Simulation summary

We ran DFT (PBEsol) on TlCu$_{2}$VO$_{4}$ [P$\bar{4}$2$_{1}$c, No. 114] and found that its cell volume per atom is 15.9 Å3/atom. When MoO$_{2}$Cl$_{2}$ [Cmc2$_{1}$, No. 36] is calculated with r²SCAN+rVV10, the cell volume per atom is 20.4 Å3/atom. When NpCoB$_{4}$ [P6/mmm, No. 191] is calculated with DFT (r2SCAN), the cell volume per atom is 9.2 Å3/atom. When Zr$_{2}$RuCu [Fm$\bar{3}$m, No. 225] is calculated with DFT (r2SCAN), the cell volume per atom is 17.4 Å3/atom. We ran r²SCAN+U on FeAl$_{3}$O$_{6}$ [Pna2$_{1}$, No. 33] and found that its cell volume per atom is 9.5 Å3/atom. In the lab, UN2 (Fm-3m) shows a volume of 12.48 Å³/atom (diffraction). We ran r²SCAN+U on fluorite-type UN$_{2}$ (spin-paired calculation) and found that its cell volume per atom is 12.2 Å3/atom. We ran DFT (r2SCAN) on ZrCo$_{2}$Zn [Fm$\bar{3}$m, No. 225] and found that its cell volume per atom is 13.9 Å3/atom. We ran DFT (r2SCAN) on Ba$_{2}$AlWO$_{6}$ [Fm$\bar{3}$m, No. 225] and found that its cell volume per atom is 12.5 Å3/atom.